DFT results

Task: estimate the PBEsol result for the trigonal TaVC(11-20) surface (P3m1, no. 156) (4.5 Å thick film).
Answer: WF 3.77 eV

Q: What does PBEsol give for Sb_Mg in tetragonal MgF2 (1-in-8 doping, with -2.4% equibiaxial strain parallel to (001))?
A: The lattice parameter a is 4.514 Å, the cell length c is 3.280 Å, the ⟨dNN⟩ (dopant site, 6-fold coordination) is 2.281 Å and the ΔV/V (per-atom volumes) is 5.584 %.

Task: estimate the PET-MAD-S 1.6 (machine-learned potential) result for the (001) facet of naquite (FeSi) (6.6 Å thick film).
Answer: surface energy σ 2.69 J/m^2

Q: What does r2SCAN give for triclinic LaB2O4Br (P-1, no. 2)?
A: The ΔHf is -2.93 eV atom⁻¹.

Task: estimate the PBE result for the hexagonal CuInS2(11-20) surface (P63/mmc, no. 194) (7.9 Å thick film).
Answer: conduction band minimum below the vacuum level 4.21 eV
In the lab, CuInS2 (chalcopyrite, I-42d) shows an electron affinity of 4.04 eV.

Task: estimate the PET-OMAD-S (machine-learned potential) result for P_As (8-fold site) in tetragonal Hf2SiAs3 (P-4m2, no. 115) (site fraction 1/12).
Answer: ΔE_sub -0.43 eV

Task: estimate the PBEsol result for V_Ti[0] in rhombohedral Ti2CO (R-3m, no. 166) (28-atom simulation cell).
Answer: average outward breathing displacement of the defect's nearest neighbours 0.082 Å and greatest distance moved by any host atom 0.124 Å

Task: estimate the PBEsol result for a neutral Ge vacancy in HfZrGe2O8 (P422) (24-atom cell).
Answer: total spin moment per cell 4 μB and maximum local spin moment 0.556 μB

Task: estimate the LDA result for Co_Cu in hexagonal Cu3Sn (P63/mmc, no. 194) (x_Co = 5.56%) (remark: doubtful).
Answer: total spin moment per cell 0.002 μB and maximum local spin moment 0.001 μB

Q: What does PBEsol give for the alpha-ZnP2(001) surface (18.4 Å thick film)?
A: The theoretical lowest direct bandgap is 1.663 eV.
Measurements on bulk ZnP2 (P41212) find a smallest direct gap of 2.46 eV (optical spectra).

Task: estimate the PBEsol result for L10 NiPt.
Answer: lattice parameter a 2.683 Å, cell length c 3.565 Å, density ρ 16.43 g/cc, average nearest-neighbour interatomic distance 2.603 Å and mean interatomic distance between nickel and its 12 nearest neighbouring atoms 2.629 Å

Task: estimate the HSE06@PBE result for an ultrathin sheet of HfZrSnSe6.
Answer: conduction band minimum below the vacuum level 5.28 eV

Task: estimate the PBEsol result for the monoclinic SnGe2(001) surface (C2/m, no. 12) (H-terminated 16.2 Å slab).
Answer: ionization energy 4.43 eV

Task: estimate the PBEsol result for Ga_P[0] (site 1 of 3) in orthorhombic Ga5AlP3As3 (Pmm2, no. 25) (24-atom host supercell, chemical potentials taken from the elemental phases).
Answer: formation energy E_f 2.27 eV

Q: What does vdW-DF give for the tetragonal ZrO2(100) surface (5.4 Å thick film)?
A: The surface energy σ is 1.74 J/m^2.
Experiment gives ZrO2 (tetragonal, P42/nmc) a mean surface energy of 0.9 J/m² (powder, nanostructure, surface enthalpy, nanocrystalline, area from XRD crystallite size, oxide melt solution calorimetry).

Q: What does PW91 give for the cubic Ti(110) surface (Fm-3m, no. 225) (5.7 Å thick film)?
A: The WF is 3.38 eV.
In the lab, Ti (P63/mmc) shows a work function of 4.3 eV (approximate value).

Task: estimate the PET-MAD-S 1.6 (machine-learned potential) result for the (110) surface of B2 MgAg (Pm-3m) (7.0 Å film).
Answer: surface energy σ 0.98 J/m^2

Q: What does PBE give for the (010) surface of SnGe2SeTe2 (P3m1) (6.3 Å film)?
A: The ionization energy is 4.81 eV.

Task: estimate the r2SCAN result for the orthorhombic VTaO4(100) surface (Cmmm, no. 65) (13.2 Å thick film).
Answer: magnetization M 0.33 μ_B/atom

Task: estimate the LDA result for trigonal CoSO (P3m1, no. 156).
Answer: density of states within about 0.2 eV of the Fermi energy 0.960 states/eV per atom, average electron speed at the Fermi level 1.888 10⁵ m/s, spin polarization P close to the Fermi level -30.13 % and maximum local spin moment 0.291 μB

Q: What does PBE+U give for the (11-20) surface of PtCoO2 (R-3m) (5.6 Å film)?
A: The WF is 4.80 eV.

Task: estimate the HSE06@PBE result for the (001) surface of Ag2CO3 (P21/m) (5.0 Å film).
Answer: theoretical lowest direct bandgap 3.218 eV

Q: What does PBE give for the 3R-CuScO2(10-10) surface (4.6 Å thick film) (remark: doubtful: it includes the strain energy of another functional's geometry)?
A: The surface energy σ is 2.06 J/m^2.

Task: estimate the LDA result for the (100) surface of SnSiO4 (P-421m) (6.7 Å film).
Answer: average nearest-neighbour interatomic distance 1.781 Å, slab thickness d between the centres of the outermost atoms 6.456 Å and minimum nearest-neighbour distance 1.678 Å

Task: estimate the LDA result for the (100) surface of SiO2 (Pna21) (5.1 Å film).
Answer: conduction band minimum below the vacuum level 2.90 eV
Measurements on SiO2 (amorphous) find an electron affinity of 0.9 eV (300 K, approximate).

Task: estimate the SevenNet-l3i5 (machine-learned potential) result for orthorhombic MoAl2 (Cmmm, no. 65) (remark: without LO-TO splitting).
Answer: highest Γ-point phonon frequency 366 cm⁻¹

Task: estimate the vdW-DF-cx result for Li_i[0] in cubic AlP (32-site supercell, μ_P at the P-rich limit) (remark: doubtful: it includes the strain energy of another functional's geometry).
Answer: formation energy E_f 0.59 eV

Task: estimate the WC result for the (0001) surface of Rh2O3 (R-3c) (9.4 Å film).
Answer: ionization energy 4.88 eV

Task: estimate the PBE result for Mn_V in trigonal VMo3N4 (P-3m1, no. 164) (site fraction 1/4) (remark: doubtful).
Answer: density of states within about 0.4 eV of the Fermi energy 0.452 states/eV per atom

Q: What does PBE give for the orthorhombic CdSbS2Cl(001) surface (Pnma, no. 62) (6.4 Å thick film)?
A: The average nearest-neighbour interatomic distance is 2.490 Å, the slab thickness d between the centres of the outermost atoms is 5.029 Å and the minimum nearest-neighbour distance is 2.339 Å.

Q: What does PBEsol give for a neutral O vacancy (next to 2 Ge and 1 Ti) in TiGeO4 (Cmmm) (24-atom cell, from the pure elements)?
A: The formation energy E_f is 4.35 eV.

Task: estimate the r2SCAN result for the (11-20) facet of nickeline (NiAs) (9.1 Å thick film).
Answer: theoretical band gap 0.00 eV
In the lab, bulk NiAs (niccolite, P63/mmc) shows a band gap of 0 eV (metallic, no gap).